Calculated properties

Measurements on unstrained CaCd2P2 (P-3m1) find a band gap of 1.58 eV (powder, photoluminescence).
Task: estimate the PBE0@PBE result for CaCd2P2 [P-3m1] (+2.4% equibiaxial strain in (0001), other strain components zero).
Answer: calculated E_gap 1.98 eV

Q: What does spline MEAM (force field) give for hexagonal diamond Si [P6_3/mmc] ((0001) in-plane biaxial strain of +3%)?
A: The strain energy Es is 25.37 meV atom⁻¹ and the ⟨σ∥⟩ (tension positive) is 6.627 GPa.